DFT results

Crystal & Symmetry & Case & Theory & Result & experimental value \\
\hline
CdPb$_6$S$_7$ & No. 139 & under biaxial strain of +1% in the (001) plane & r²SCAN & cell parameter a 4.243 Å; unit-cell parameter c 41.18 Å; volumetric mass density 7.077 g cm⁻³; mean NN distance 2.768 Å; shortest Cd–neighbor distance in the first coordination shell 2.600 Å; longest Cd bond length in the first coordination shell 3.000 Å & - \\
picotpaulite (TlFe$_2$S$_3$) & - & - & GGA-PBEsol & cell parameter a 8.822 Å; cell parameter along the b axis 10.20 Å; unit-cell parameter c 5.060 Å; volumetric mass density 6.013 g cm⁻³; mean NN distance 2.296 Å & a = 9.083, b = 10.754, c = 5.412 Å (diffraction, on the paper's own axes); TlFe2S3 (picotpaulite): density 5.23 g/cm³ \\
TaS$_2$ & No. 166 & -1% axial strain in the [0001] direction & r2SCAN+D3(BJ) & cell parameter a 3.365 Å; unit-cell parameter c 35.52 Å; volumetric mass density 7.011 g cm⁻³; mean NN distance 2.464 Å; shortest S–neighbor distance in the first coordination shell 2.464 Å; longest S bond length in the first coordination shell 2.464 Å & unstrained TaS2 (delta, R-3m): a = 3.34, c = 35.94 Å; unstrained TaS2 (hexagonal, P63/mmc): density 6.86 g/cm³ \\
Tl2O & R-3m & - & r2SCAN+D3(BJ) & cell parameter a 3.521 Å; unit-cell parameter c 38.36 Å; volumetric mass density 10.27 g cm⁻³; mean NN distance 2.532 Å; shortest Tl–neighbor distance in the first coordination shell 2.531 Å; longest Tl bond length in the first coordination shell 2.535 Å & a = 3.516, c = 37.67 Å (trigonal), density 10.36 g/cm³ (rhombohedral) \\
AuAgCs$_8$Br$_6$ & No. 71 & - & HSE & cell parameter a 10.49 Å; cell parameter along the b axis 10.49 Å; unit-cell parameter c 14.84 Å; volumetric mass density 3.757 g cm⁻³; mean NN distance 3.681 Å & - \\
SnTiZrS$_6$ & No. 156 & - & r2SCAN+rVV10 & cell parameter a 3.592 Å; unit-cell parameter c 17.51 Å; volumetric mass density 3.820 g cm⁻³; mean NN distance 2.522 Å & - \\
Fe2Co7Pt3 & Cm & -1% biaxial strain in the (001) plane & GGA-PBEsol & cell parameter a 13.07 Å; cell parameter along the b axis 2.590 Å; unit-cell parameter c 8.352 Å; volumetric mass density 13.03 g cm⁻³; mean NN distance 2.433 Å; shortest Co–neighbor distance in the first coordination shell 2.383 Å & - \\
Ta3W2Mo & Cmmm & +1% biaxial strain in the (100) plane & r²SCAN & cell parameter a 4.515 Å; cell parameter along the b axis 13.80 Å; unit-cell parameter c 6.509 Å; volumetric mass density 16.48 g cm⁻³; mean NN distance 2.781 Å; shortest W–neighbor distance in the first coordination shell 2.781 Å & - \\
B20 CrGe & - & under 3 GPa pressure & GGA-PBEsol & cell parameter a 4.675 Å; volumetric mass density 8.104 g cm⁻³; mean NN distance 2.367 Å; shortest Cr–neighbor distance in the first coordination shell 2.367 Å; longest Cr bond length in the first coordination shell 2.868 Å; relative volume change -1.635 % & CrGe (P213) at ambient pressure: a = 4.796 Å (single crystal, powder X-ray diffraction) \\
GaMnGe & No. 129 & under biaxial strain of +3.6% in the (001) plane & GGA-PBEsol & cell parameter a 4.019 Å; unit-cell parameter c 5.624 Å; volumetric mass density 7.213 g cm⁻³; mean NN distance 2.492 Å; shortest Ge–neighbor distance in the first coordination shell 2.476 Å; longest Ge bond length in the first coordination shell 2.844 Å & unstrained GaMnGe (Cu2Sb type, P4/nmm): a = 3.963, c = 5.895 Å \\
ordered Cs$_{0.5}$Na$_{0.5}$BiTi$_2$O$_6$ & No. 38 & - & HSE & cell parameter a 7.613 Å; cell parameter along the b axis 7.537 Å; unit-cell parameter c 9.852 Å; volumetric mass density 5.624 g cm⁻³; mean NN distance 1.960 Å; shortest Na–neighbor distance in the first coordination shell 2.457 Å & - \\
MnSrSb$_2$ & No. 129 & under biaxial strain of +1.5% in the (001) plane & r²SCAN & cell parameter a 4.472 Å; unit-cell parameter c 11.57 Å; volumetric mass density 5.539 g cm⁻³; mean NN distance 3.038 Å; shortest Sr–neighbor distance in the first coordination shell 3.449 Å; longest Sr bond length in the first coordination shell 3.872 Å & - \\
KOsBr6 & R-3m & at 1 GPa & HSE & cell parameter a 7.056 Å; unit-cell parameter c 19.19 Å; volumetric mass density 4.268 g cm⁻³; mean NN distance 2.637 Å; average distance from the K site to its 12 nearest neighbors 3.952 Å & - \\
PtRh$_5$Fe$_2$ & No. 139 & under biaxial strain of -1.5% in the (001) plane & r²SCAN & cell parameter a 5.293 Å; unit-cell parameter c 7.717 Å; volumetric mass density 12.61 g cm⁻³; mean NN distance 2.647 Å; shortest Rh–neighbor distance in the first coordination shell 2.647 Å; longest Rh bond length in the first coordination shell 2.688 Å & - \\
Ni$_3$PtBa$_2$ & No. 166 & +2% axial strain in the [0001] direction & r²SCAN & cell parameter a 5.411 Å; unit-cell parameter c 13.37 Å; volumetric mass density 9.491 g cm⁻³; mean NN distance 2.864 Å; shortest Ba–neighbor distance in the first coordination shell 3.173 Å; longest Ba bond length in the first coordination shell 3.325 Å & - \\
Sn5SSe3Te & I4mm & at 1 GPa & r²SCAN & cell parameter a 4.261 Å; unit-cell parameter c 30.45 Å; volumetric mass density 5.947 g cm⁻³; mean NN distance 2.827 Å; shortest Sn–neighbor distance in the first coordination shell 2.678 Å; longest Sn bond length in the first coordination shell 3.556 Å & - \\
In$_{12}$NiCo & No. 139 & - & r²SCAN & cell parameter a 6.341 Å; unit-cell parameter c 16.13 Å; volumetric mass density 7.657 g cm⁻³; mean NN distance 2.830 Å; shortest In–neighbor distance in the first coordination shell 2.692 Å; longest In bond length in the first coordination shell 3.392 Å & - \\
CdCu$_2$SiSe$_2$Te$_2$ & No. 5 & -1% axial strain in the [001] direction & HSE & cell parameter a 12.80 Å; cell parameter along the b axis 5.983 Å; unit-cell parameter c 5.886 Å; volumetric mass density 5.588 g cm⁻³; mean NN distance 2.443 Å; shortest Te–neighbor distance in the first coordination shell 2.523 Å & - \\
Zn$_2$CuCaSe$_4$ & No. 121 & - & r²SCAN & cell parameter a 5.766 Å; unit-cell parameter c 12.00 Å; volumetric mass density 4.580 g cm⁻³; mean NN distance 2.479 Å; shortest Cu–neighbor distance in the first coordination shell 2.416 Å; longest Cu bond length in the first coordination shell 2.416 Å & - \\
Nb$_3$Si$_5$C$_8$ & No. 156 & - & r²SCAN & cell parameter a 3.182 Å; unit-cell parameter c 21.60 Å; volumetric mass density 4.517 g cm⁻³; mean NN distance 1.937 Å; shortest Si–neighbor distance in the first coordination shell 1.878 Å; longest Si bond length in the first coordination shell 1.956 Å & - \\
CoRu$_3$WSi$_5$ & No. 99 & under biaxial strain of +2.4% in the (001) plane & r²SCAN & cell parameter a 2.981 Å; unit-cell parameter c 14.27 Å; volumetric mass density 8.987 g cm⁻³; mean NN distance 2.529 Å; shortest Ru–neighbor distance in the first coordination shell 2.536 Å; longest Ru bond length in the first coordination shell 3.006 Å & - \\
PbO$_2$ & No. 62 & - & r²SCAN & cell parameter a 8.101 Å; cell parameter along the b axis 3.521 Å; unit-cell parameter c 5.643 Å; volumetric mass density 9.871 g cm⁻³; mean NN distance 2.216 Å & PbO2 (P42/mnm): density 9.38 g/cm³ (298 K) \\
ordered Sn$_{0.625}$Ge$_{0.375}$O & No. 99 & under biaxial strain of -2.4% in the (001) plane & rev-vdW-DF2 & cell parameter a 3.666 Å; unit-cell parameter c 19.06 Å; volumetric mass density 6.090 g cm⁻³; mean NN distance 2.139 Å; shortest Sn–neighbor distance in the first coordination shell 2.193 Å; longest Sn bond length in the first coordination shell 2.212 Å & - \\
MoW$_2$S$_2$Se$_2$Te$_2$ & No. 156 & - & r2SCAN+D3(BJ) & cell parameter a 3.319 Å; unit-cell parameter c 20.48 Å; volumetric mass density 7.995 g cm⁻³; mean NN distance 2.554 Å; shortest W–neighbor distance in the first coordination shell 2.442 Å; longest W bond length in the first coordination shell 2.535 Å & - \\